Within r²SCAN-L, MoWSiGe₃ in Cm (2 + 2 superlattice) is found to have a cell volume per atom of 14.8 Å³/atom.
HfTiRhAu₃ in P4mm (1 + 1 superlattice) was studied in LDA, where its theoretical energy band gap equals 0.00 eV.
Within PBEsol, YAgTe2 in P-3m1 is found to have a cell volume per atom of 27.3 Å³/atom.
Within PBEsol, AgAl in P21/m is found to have an electronic density of states near the Fermi level (within about 0.4 eV) of 0.235 states/eV per atom.
Within PET-OMat-S (machine-learned potential), Ti₆TlInN₂ in P4/mmm (1 + 1 superlattice) is found to have a cell volume per atom of 14.9 Å³/atom.
KGdSeS in P2/m was studied in LC-ωPBE, where its total magnetic moment per atom equals 1.75 μB per atom.
Within PBEsol, Ni₃Au in C2/m is found to have an Au–neighbour distance averaged over the 12 closest atoms of 2.606 Å.
Within HSE06, Sc2VPO8 in P2/c (2 + 2 superlattice) is found to have a V–neighbour distance averaged over the 4 closest atoms of 1.692 Å and a P–neighbour distance averaged over the 4 closest atoms of 1.534 Å.
MgAs₂ in I4₁22 was studied in HSE06, where its theoretical energy band gap equals 1.53 eV.
Within HSE06+D3(BJ), 1T-PdSe₂ is found to have a single-crystal elastic constant C33 of 87.65 GPa, a single-crystal elastic constant C44 of 34.13 GPa and a νH of 0.307.
Within HSE06, Ga₄Se₄TeS in Pmm2 (2 + 2 superlattice) is found to have a theoretical energy band gap of 2.66 eV.
AuInGeSe₂S₂ in C2 (3 + 3 superlattice) was studied in PBEsol, where its E_f equals -0.30 eV per atom.
Within PBEsol, FeReAu₂Ga₄ in Pmm2 (1 + 1 superlattice) is found to have a mass density of 12.40 g/cc, an average nearest-neighbor distance ⟨dNN⟩ of 2.549 Å, an a of 2.781 Å, a b lattice parameter of 6.561 Å, a length of lattice vector c of 6.717 Å and a Re–neighbour distance averaged over the 12 closest atoms of 2.719 Å.
CsBaSb in P4/nmm was studied in WC (remark: doubtful: it includes the strain energy of another functional's geometry), where its E_f equals -0.77 eV per atom.
Nb5V5Cr2 in Pmmm (1 + 1 superlattice) was studied in TPSS, where its electronic density of states near the Fermi level (within about 0.4 eV) equals 1.300 states/eV per atom.
LuVCo₄ in F4̄3m was studied in MACE-MPA-0 (machine-learned potential), where its cell volume per atom equals 13.5 Å³/atom.
RbAuC2 in P42/mmc was studied in evGW0@r²SCAN, where its theoretical energy band gap equals 3.87 eV.
ZrSe₂ in R3m was studied in optB88-vdW, where its K0 equals 36 GPa.
Ta₄ReWMnCr in Pmm2 (1 + 1 superlattice) was studied in PET-OMat-S (machine-learned potential), where its polycrystalline shear modulus in the Voigt-Reuss-Hill approximation equals 96.76 GPa, its Young's modulus E in the Hill approximation equals 255.7 GPa, its maximum zone-centre vibrational frequency of the computational cell equals 265.4 cm-1, its νH equals 0.322, its longitudinal sound speed in the polycrystalline material equals 4.821 km/s and its transverse elastic wave velocity in the polycrystal equals 2.473 km/s.
Within vdW-DF2, NaAlTe₂ in P3̄m1 is found to have an electron band mass of 0.34 m₀.
A15 Nb₃Sb was studied in PBEsol+DMFT, where its max. long-lived d moment (PM state) equals 0.049 μ_B, its max. instantaneous d moment equals 1.738 μ_B and its quasiparticle mass enhancement equals 1.109.
Within vdW-DF-C09, ScHBr2 in P63/mmc (remark: doubtful: it includes the strain energy of another functional's geometry) is found to have an E_f of -1.86 eV per atom.
Zr4C3S in Cmmm was studied in r2SCAN, where its cell volume per atom equals 14.3 Å³/atom.
MnCu₄ZnInGa in P4mm (2 + 2 superlattice) was studied in EV93, where its electronic density of states near the Fermi level (within about 0.4 eV) equals 0.346 states/eV per atom, its electron spin polarization in an energy window around EF equals -21.83 % and its maximum atom-resolved spin moment equals 3.536 μ_B.
Within HSE06, Sc₄Ag₂MgCu in Amm2 (1 + 1 superlattice) is found to have an electronic density of states near the Fermi level (within about 0.4 eV) of 0.551 states/eV per atom.
Within r²SCAN+D3(BJ), GaAlSeS in P3m1 is found to have an E_f of -0.86 eV per atom.
Within LDA, Pd₂AlGa in P4/mmm (3 + 3 superlattice) is found to have a cell volume per atom of 13.9 Å³/atom.
Within r²SCAN+rVV10, SrFeO₂ in Cmcm is found to have a maximum atom-resolved spin moment of 3.471 μ_B. When SrFeO2 (P4/mmm) is measured, the ordered moment is 3.6 μB (for Fe, at 10 K, by neutron diffraction, on a powder).
CdHfPd₂ in Fm3̄m was studied in r2SCAN, where its cell volume per atom equals 17.3 Å³/atom.
Ag₆InSn in Cmmm (1 + 1 superlattice) was studied in mBEEF (remark: doubtful: it includes the strain energy of another functional's geometry), where its E_f equals -0.04 eV per atom.
PdPbSe in Pca2₁ was studied in PBEsol, where its cell volume per atom equals 21.7 Å³/atom.
Within r2SCAN, Ti₂ZnN in Cmcm is found to have a cell volume per atom of 12.6 Å³/atom.